Computed values

Crystal & Symmetry & Case & Method & Theoretical energy gap [eV] & observed \\
\hline
Ti3C2Sn MAX phase & P63/mmc & - & HISS & 0.00 & - \\
CsRbK$_2$CdAs$_2$ & R3m & - & hybrid DFT (HSE06) & 1.09 & - \\
Na3AgAu2C6 & C2/m & - & DSH+SOC & 2.63 & - \\
Y$_2$Au$_2$S$_3$O & Pm & - & DFT-PBEsol & 1.58 & - \\
In$_3$AlSbP$_3$ & Pmm2 & on the lattice of In3AlAsP3 & MGGAC & 1.62 & - \\
RbMgH$_2$F & P4/mmm & - & DD-RSH-CAM & 5.50 & - \\
cubic BAs & F-43m & +2% uniaxial strain along [001] & DFT-PBEsol & 0.92 & unstrained BAs (cubic (zinc blende), F-43m): band gap 1.82 eV (single crystal, 300 K, UV-visible absorption) \\
V$_2$TiO$_5$ & Cmcm & on the lattice of Al2TiO5 & DFT (r2SCAN) & 0.00 & - \\
SrAu$_2$PdGe & Imm2 & - & hybrid DFT (HSE06) & 0.00 & - \\
NbZrC & P3m1 & - & DFT (r2SCAN) & 0.00 & - \\
Rh$_{10}$SnPb & C2/m & - & hybrid DFT (HSE06) & 0.00 & - \\
NaInW$_2$O$_8$ & P$\bar{3}$m1 & - & GW (G0W0 from r2SCAN) & 6.72 & - \\
NaH2N & P-421m & -1.5% biaxial strain in the (001) plane & HSE06+D3 & 4.10 & - \\
YAuF6 & R-3 & - & rev-vdW-DF2+U+SOC & 0.00 & - \\
MgHg$_2$ZnTe$_4$ & P3m1 & +2.25% shear strain between [11-20] and [0001] & RS-DDH & 0.75 & - \\
KLiSO$_4$ & F$\bar{4}$3m & - & rMGGAC & 6.01 & - \\
MgPb$_2$I$_6$ & C2/m & +1.5% uniaxial strain along [010] & r2SCAN+D3(BJ) & 2.86 & - \\
HfTiGe$_2$O$_8$ & I$\bar{4}$ & - & PBEsol+DMFT & 3.97 & - \\
PtZnSi & P4/nmm & - & HSE03+SOC & 0.00 & - \\
CdCo2P2 & I4/mmm & +1.5% biaxial strain in the (100) plane & WC & 0.00 & - \\
Tl$_2$PdCl$_3$Br & Amm2 & -0.8% uniaxial strain along [001] & DSH+SOC & 3.27 & - \\
Ta$_3$NbW$_4$ & P4/mmm & - & WC & 0.00 & - \\
Ge-III & - & - & N12-SX & 0.96 & - \\
LuRuSn & P4/nmm & - & hybrid DFT (HSE06) & 0.00 & - \\
alpha-cristobalite SiO$_2$ & - & - & hybrid DFT (HSE06) & 7.51 & SiO2 (quartz, P3121): band gap 9.0 eV (approximate) \\
InAlPSb & Pmm2 & -1% biaxial strain in the (001) plane & r2SCAN0 & 1.72 & - \\
Sr2H2O2ClBr & P3m1 & - & AM05 & 4.54 & - \\
GaAl$_3$SbAs$_3$ & Pmm2 & - & DFT (LDA) & 0.80 & - \\
Pb$_2$CrO$_4$ & I4/mmm & - & MVS & 0.00 & - \\
Na$_4$Au$_2$PBi & Amm2 & - & GW (G0W0 from r2SCAN) & 0.73 & - \\
AgCuZnGeSe4 & I-4 & - & hybrid DFT (HSE06) & 1.07 & - \\
4Hb-TaS$_2$ & P6$_3$/mmc & +1% biaxial strain in the (0001) plane, other dimensions held & HSEsol & 0.00 & - \\